Simulation summary

[LDA] beta-magnesium chloride (space group P-3m1), neutral point defect Cu_{i}, supercell of 27 atoms: calculated widest band gap in the vicinity of the Fermi level = 2.056 eV, calculated HOMO-LUMO gap = 0.000 eV; vs measured: undoped MgCl2 (R-3m): band gap 7.5 eV (estimated from Cl K X-ray emission and absorption spectra)
[PBE] 2H delafossite copper gallium oxide: calculated widest band gap in the vicinity of the Fermi level = 0.762 eV, calculated HOMO-LUMO gap = 0.762 eV; vs measured: CuGaO2 (delafossite): optical gap 3.6 eV (direct absorption edge)
[PBE+D3(BJ)] monoclinic ordered Sn1.5Ge1.5N4 (space group Pm), neutral point defect Sn_{Ge} (site 3 of 3), supercell of 28 atoms: calculated widest band gap in the vicinity of the Fermi level = 0.713 eV, calculated HOMO-LUMO gap = 0.713 eV
[PBE0] trigonal magnesium tin nitride (space group P3m1), at a (0001) biaxial strain of -2%: calculated widest band gap in the vicinity of the Fermi level = 1.454 eV, calculated HOMO-LUMO gap = 1.454 eV; vs measured: unstrained MgSnN2 (alloy, Fm-3m): band gap 2.3 eV
[r2SCAN] Ga6P5As (space group P3m1): calculated widest band gap in the vicinity of the Fermi level = 1.654 eV, calculated HOMO-LUMO gap = 1.654 eV
[PBEsol+U] orthorhombic PAsO4 (space group Pnma), point defect Si_{P}, 1/8 substitution: calculated widest band gap in the vicinity of the Fermi level = 4.474 eV, calculated HOMO-LUMO gap = 0.270 eV
[HSE06@PBE] monoclinic ordered Ge0.25Si0.75O2 (space group C2/m), neutral point defect V_{O} (site 1 of 3), supercell of 36 atoms: calculated widest band gap in the vicinity of the Fermi level = 5.277 eV, calculated HOMO-LUMO gap = 5.277 eV
[PBE] triclinic ordered Si0.5Ge0.5 (space group P1): calculated widest band gap in the vicinity of the Fermi level = 0.496 eV, calculated HOMO-LUMO gap = 0.496 eV; vs measured: Si0.5Ge0.5 (alloy, amorphous): optical gap 1.43 eV (film, hydrogenated a-Si,Ge:H, about 50 at.% Ge, magnetron sputtered, Tauc plot)
[PBEsol] Zn5Se2Te3 (space group Cm): calculated widest band gap in the vicinity of the Fermi level = 0.438 eV, calculated HOMO-LUMO gap = 0.438 eV
[HSE06@PBE] trigonal In3GaTeSe3 (space group P3m1), neutral point defect Se_{i}, supercell of 32 atoms: calculated widest band gap in the vicinity of the Fermi level = 1.002 eV, calculated HOMO-LUMO gap = 1.002 eV
[PBE] α-aluminium fluoride, neutral point defect Al_{i}, supercell of 32 atoms: calculated widest band gap in the vicinity of the Fermi level = 3.934 eV, calculated HOMO-LUMO gap = 0.894 eV; vs measured: undoped AlF3 (R-3c): band gap 11.0 eV (approximate value)
[PBE0] α-copper(I) tetrachloroaluminate: calculated widest band gap in the vicinity of the Fermi level = 5.247 eV, calculated HOMO-LUMO gap = 5.247 eV; vs measured: optical gap 4.3 eV (powder, diffuse reflectance edge)
[WC] orthorhombic Al3PAs2 (space group Imm2), neutral point defect As_{P}, supercell of 30 atoms: calculated widest band gap in the vicinity of the Fermi level = 1.304 eV, calculated HOMO-LUMO gap = 1.304 eV
[PBEsol] cubic ordered In0.25Al0.75As (space group P-43m), point defect Mg_{Al}, 1/12 substitution: calculated widest band gap in the vicinity of the Fermi level = 0.992 eV, calculated HOMO-LUMO gap = 0.000 eV
[PBE+D3(BJ)] trigonal HfSnS3Se (space group P3m1), point defect Cl_{S} (site 2 of 3), 1/12 substitution: calculated widest band gap in the vicinity of the Fermi level = 0.387 eV, calculated HOMO-LUMO gap = 0.000 eV
[LDA] rhombohedral ordered Mg0.8Zn0.2O (space group R-3m), neutral point defect V_{O} (site 2 of 3), supercell of 40 atoms: calculated widest band gap in the vicinity of the Fermi level = 1.424 eV, calculated HOMO-LUMO gap = 0.786 eV
[PBEsol+D3(BJ)] trigonal BaAlSiH (space group P3m1), point defect Sn_{Al}, biaxially strained by +0.5% in the ordered crystal's own (0001) plane, 1 out of 9: calculated widest band gap in the vicinity of the Fermi level = 0.491 eV, calculated HOMO-LUMO gap = 0.000 eV
[r2SCAN] rhombohedral Ge5Si9 (space group R3m), point defect Sn_{Ge} (site 4 of 5), 1/15 substitution (remark: doubtful): calculated widest band gap in the vicinity of the Fermi level = 0.445 eV
[PBEsol] monoclinic TaNbO5 (space group Pm), point defect Cl_{O} (site 2 of 5), Cl doping level: 10% (remark: doubtful): calculated widest band gap in the vicinity of the Fermi level = 2.189 eV
[HSE06] cubic magnesium silicide (space group Fm-3m): calculated widest band gap in the vicinity of the Fermi level = 0.577 eV, calculated HOMO-LUMO gap = 0.577 eV; vs measured: band gap 0.77 eV (extrapolated to 0 K)
[HSE06] trigonal ordered SnS1.25Se0.75 (space group P3m1): calculated widest band gap in the vicinity of the Fermi level = 1.280 eV, calculated HOMO-LUMO gap = 1.280 eV; vs measured: SnS1.25Se0.75 (alloy, P-3m1): optical gap 1.71 eV (300 K, piezoreflectance)
[HSE06] trigonal ordered In0.5Al0.5N (space group P3m1), neutral point defect V_{Al}, supercell of 36 atoms: calculated widest band gap in the vicinity of the Fermi level = 0.521 eV, calculated HOMO-LUMO gap = 0.355 eV, total magnetization of the cell = 2.999 Bohr magnetons, maximum local spin moment = 0.500 Bohr magnetons; vs measured: In0.5Al0.5N (alloy, wurtzite, P63mc): optical gap 2.56 eV (film, sputtered on sapphire, degenerate n-type 10^20-10^21 cm-3, Burstein-Moss shifted)
[HSE06@PBE] trigonal HfSnS2Se2 (space group P3m1), point defect Te_{Se} (next to 3 Sn), 1/8 substitution: calculated widest band gap in the vicinity of the Fermi level = 0.974 eV, calculated HOMO-LUMO gap = 0.974 eV
[PBE0@PBE] rhombohedral ordered In1.5Al0.5O3 (space group R3), neutral point defect Al_{In} (site 1 of 3), supercell of 40 atoms: calculated widest band gap in the vicinity of the Fermi level = 3.759 eV, calculated HOMO-LUMO gap = 3.759 eV